Ti<sub>2</sub>TaVGe<sub>2</sub> in P-4m2, with the lattice vectors of Ti<sub>2</sub>ZrVGe<sub>2</sub> by GGA-PBEsol (remark: without LO-TO splitting) => top optical phonon 300 cm-1
TiHfC<sub>2</sub> in R-3m, with the lattice vectors of TiVC<sub>2</sub> by GGA-PBEsol (remark: without LO-TO splitting) => top optical phonon 847 cm-1
MgHgZn<sub>3</sub>Te<sub>5</sub> in R3m by r²SCAN (remark: without LO-TO splitting) => top optical phonon 280 cm-1
W<sub>2</sub>MoGeC<sub>4</sub> in P3m1 by PET-OMat-S (machine-learned potential) (remark: without LO-TO splitting) => top optical phonon 696 cm-1
Ba<sub>2</sub>OsBiO<sub>6</sub> in R-3, +1.5% uniaxial deformation along [1-100], cell otherwise fixed by GGA-PBEsol (remark: not the ground state; without LO-TO splitting) => top optical phonon 701 cm-1
BiNbO4 in C2/c, -1% biaxial strain in the (001) plane by GGA-PBEsol (remark: without LO-TO splitting) => top optical phonon 736 cm-1; vs lab value: unstrained BiNbO4 (Pnna): highest zone-centre phonon 894 cm⁻¹ (powder, Raman scattering at room temperature)
Rb<sub>3</sub>CdH<sub>5</sub> in I4/mcm, with the lattice vectors of Cs<sub>3</sub>CdH<sub>5</sub> by GGA-PBEsol (remark: without LO-TO splitting) => top optical phonon 1363 cm-1
Y4LiZn in P4/mmm by GGA-PBEsol (remark: without LO-TO splitting) => top optical phonon 326 cm-1
MgHfPd<sub>2</sub> in Fm-3m by AM05 (remark: without LO-TO splitting) => top optical phonon 272 cm-1
Li2GeMoN4 in I-4, +2% biaxial strain in the (001) plane, other dimensions held by r²SCAN (remark: without LO-TO splitting) => top optical phonon 919 cm-1
ZrNbAl<sub>4</sub> in F-43m, biaxial ε<sub>∥</sub> = -0.5%, (001) plane by PET-OMat-S (machine-learned potential) (remark: without LO-TO splitting) => top optical phonon 511 cm-1
PtSi4C4Sn in P3m1, +1% biaxial strain in the (11-20) plane by GGA-PBEsol (remark: without LO-TO splitting) => top optical phonon 872 cm-1
B<sub>5</sub>N<sub>3</sub>PAs in Imm2, applied [001]–[100] shear of +0.75% by HSE06 (remark: without LO-TO splitting) => top optical phonon 1067 cm-1
MgLiVO<sub>4</sub> in Cmcm, P = 10 GPa by HSE06 (remark: without LO-TO splitting) => top optical phonon 978 cm-1
CsYTe<sub>2</sub> in P-3m1 by r²SCAN (remark: without LO-TO splitting) => top optical phonon 180 cm-1
Ba₂LaRuO₆ in R-3, rhombohedral, +2% uniaxial strain along [0001], other dimensions held by PET-OMat-S+D3(BJ) (machine-learned potential) (remark: not the ground state; without LO-TO splitting) => top optical phonon 705 cm-1